Calculated properties

* LuMn2B6 in Immm, #71: LAK total magnetic moment per atom 0.4 μB per atom
* tetragonal palladium(II) fluoride, relaxed from the rutile structure: RPA@r2SCAN enthalpy of formation -1.1 eV atom⁻¹ [lab value: formation enthalpy = -495 kJ/mol (at 298 K, by solution calorimetry)]